DFT results

Formula; Space group; Case; Theory; Remark; Result; measured
tetragonal Pb2TiTaO6; #123; ε_[100] = -0.5%, uniaxial; DFT-LDA; -; computed bandgap 0.00 eV; -
Ga3LuO6; R3; -; SevenNet-l3i5 (machine-learned potential); -; "modulus of rigidity (Hill average) 66.38 GPa; Hill-averaged Young's modulus 176.2 GPa; elastic constant C11 299.7 GPa; elastic constant C12 154.8 GPa; elastic constant C13 100.5 GPa; elastic constant C33 240.7 GPa"; -
R8 Sn; -; -; r2SCAN+SOC; doubtful: it includes the strain energy of another functional's geometry; E − E(diamond structure) 109.8 meV per atom; -
trigonal Al3P2As; #156; ε_[0001] = +0.5%, uniaxial; GGA-PBE; -; V/N 21.8 Å³ per atom; -
novgorodovaite (CaCH2O3Cl); -; -; GGA-PBEsol; -; "lattice parameter a 9.774 Å; lattice parameter b 7.256 Å; cell length c 6.921 Å; ρ_calc 2.471 g/cm^3; mean NN distance 1.412 Å; ∠(a, c) of the conventional cell 131.1 °"; b = 7.38 Å (single crystal, 297 K, single-crystal X-ray diffraction, on the paper's own axes)
orthorhombic Ta2O5; #25; -; optB88-vdW; -; harmonic average of the effective mass of holes over crystal directions 1.820 mₑ; -
trigonal ZnGeN2; #156; in the ZnSiN2 lattice; HSE; -; computed bandgap 1.01 eV; unstrained ZnGeN2 (Pna21): band gap 3.2 eV (powder, diffuse reflectance at room temperature)
monoclinic Ge4SSe2Te; #6; +4.5% strain along [010], no Poisson relaxation; rev-vdW-DF2; -; electron effective mass m* 0.24 mₑ; -
trigonal Al3AsSb2; #156; ε_biax = -3% in the (11-20) plane; DFT-LDA; -; computed bandgap 0.40 eV; -
hexagonal ErSi2; #191; ε_[0001] = +2%, uniaxial; GGA-PBEsol; -; V/N 17.9 Å³ per atom; -
V2HfSi; Fm-3m; -; GGA-PBEsol; doubtful; "density of states within about 0.2 eV of the Fermi energy 0.949 states/eV per atom; Fermi velocity averaged over the Fermi surface 1.906 10⁵ m/s"; -
cubic ZrSn3C4; #215; ε_[001] = +1%, uniaxial; DFT-LDA; doubtful: it includes the strain energy of another functional's geometry; ΔE vs. the undeformed cell 1.422 meV per atom; -
hexagonal ordered In0.25Sc0.75N; #187; -; GGA-PBEsol; -; "ρ_calc 4.681 g/cm^3; mean NN distance 2.141 Å; lattice parameter a 3.708 Å; cell length c 9.106 Å; mean distance d_avg of the 4 nearest atoms from the Sc site 2.161 Å"; -
monoclinic TaWGe2Si2; #12; ε_biax = +3% in the (010) plane; GGA-PBE; doubtful: the k-mesh, or the interpolation on it, may be too coarse; density of states within about 0.2 eV of the Fermi energy 0.282 states/eV per atom; -
rock-salt AgF; #225; ε_biax = +0.5% in the (110) plane; GGA-PBEsol; -; "ρ_calc 7.261 g/cm^3; mean NN distance 2.433 Å; minimum first-shell distance around F 2.433 Å; first-shell F bond distance (max.) 2.452 Å; strain along the (110) plane normal -1.105 %"; unstrained AgF (Fm-3m): density 7.076 g/cm³ (293 K)
rock-salt CdTe; Fm-3m; -; GGA-PBE; -; "ρ_calc 6.937 g/cm^3; mean NN distance 3.063 Å; lattice parameter a 6.125 Å; minimum pair distance r_min around Cd sites 3.063 Å"; CdTe (zincblende, F-43m): density 5.87 g/cm³
rhombohedral Li2ZrTeO6; #146; -; revTPSS; -; electron effective mass m* 0.81 mₑ; -
orthorhombic CoPd; #59; ε_biax = +1.5% in the (010) plane; GGA-PBEsol; -; magnetic moment 1.06 μB per atom; unstrained CoPd (phase not stated): saturation moment per atom 1.16 μB
zinc-blende CdS; -; ε_biax = -1% in the (001) plane; r2SCAN+D3(BJ); -; V/N 24.8 Å³ per atom; unstrained CdS (F-43m): volume 24.81 Å³/atom (diffraction)
rhombohedral RbK3EuBr6; #167; -; PBE+U; -; formation energy from the elements -2.13 eV per atom; -
tetragonal Sr2RuNbO6; #87; ε_biax = +1.6% in the (001) plane; revPBE; -; "density of states within about 0.2 eV of the Fermi energy 0.323 states/eV per atom; spin polarisation near the Fermi level -82.69 %; maximum spin magnetic moment on a single atom 0.677 μB"; -
tetragonal InGaAlN3; #107; -; GGA-PBE; -; formation energy from the elements -0.15 eV per atom; -
cubic ordered Ti0.5Hf0.5O2; #216; in the GeHfO4 lattice; HSE03; -; computed bandgap 5.90 eV; Ti0.5Hf0.5O2 (orthorhombic, Pbcn): optical gap 3.42 eV (film, as deposited, indirect allowed transition, XPS Hf:Ti 0.48:0.52, optical absorption)
trigonal Ga6Al2TeSe7; #156; external pressure of 4 GPa; optB88-vdW; -; computed bandgap 0.27 eV; -
beta-GaSe; P63/mmc; -; HSE; -; computed bandgap 1.71 eV; band gap 2.0 eV
rhombohedral ordered Ga0.5Al1.5O3; #148; R-3 atomic arrangement with 12% mixed pairs; r²SCAN; doubtful: it includes the strain energy of another functional's geometry; energy relative to the ordered R3 structure 1.226 meV per atom; -
rhombohedral ordered Sc0.5In0.5N; #166; -; GGA-PBE; -; "harmonic average of the effective mass of holes over crystal directions 0.420 mₑ; modulus of rigidity (Hill average) 100.4 GPa; Hill-averaged Young's modulus 253.9 GPa; elastic constant C11 355.9 GPa; elastic constant C12 103.6 GPa"; -
trigonal AgNi; #156; -; GGA-PBEsol; -; "ρ_calc 10.12 g/cm^3; mean NN distance 2.535 Å; lattice parameter a 2.701 Å; cell length c 8.647 Å; mean distance d_avg of the 12 nearest atoms from the Ni site 2.618 Å"; -
tetragonal Hf2GeSiO8; #115; -; PET-OMat-S (machine-learned potential); -; lowest optical phonon frequency at Γ (imaginary shown as negative) -32.04 cm^-1; -
Pb6S5Se; P-3m1; +1.5% biaxial strain in the (0001) plane; GGA-PBE; -; strain along the (0001) plane normal -1.501 %; -
hexagonal GaN; #187; -; optB88-vdW; without LO-TO splitting; highest phonon wavenumber at q = 0 (without LO–TO splitting) 707 cm^-1; GaN (F-43m): highest zone-centre phonon 552 cm⁻¹
TlSe-type InGaSe2; I4/mcm; -1.5% biaxial strain in the (110) plane; PET-OMat-S (machine-learned potential); -; "ΔE vs. the undeformed cell 2.193 meV per atom; direction-averaged in-plane stress σip (positive for tension) -0.931 GPa"; -